Computed values

crystal; space group; system; theory; result; experiment
NiAs-type AlP; P63/mmc; (11-20) surface, 8.9 Å film; HSE06 hybrid DFT; calculated VBM–CBM gap 0.00 eV; bulk AlP (F-43m): band gap 2.45 eV (300 K, indirect absorption edge)
Mg2LaSi2; P4/mmm, no. 123; neutral Si on the Mg site (Si(Mg)), 40 atoms per supercell; GGA-PBEsol; average DOS within approximately ±0.4 eV of the Fermi level 0.373 states/eV per atom; -
La3CrAlS7; P6_3, no. 173; neutral S monovacancy (V(S)) (site 3 of 3), 24 atoms per supercell; LC-ωPBE; "calculated widest gap in the density of states around EF 6.185 eV; calculated energy gap between occupied and unoccupied states 6.185 eV; net μ_spin per cell 8 μB; maximum local spin moment 3.588 μB"; -
SnAt2; P6_3mc, no. 186; sheet, layer count 3; TASK; calculated minimum direct energy gap 2.272 eV; -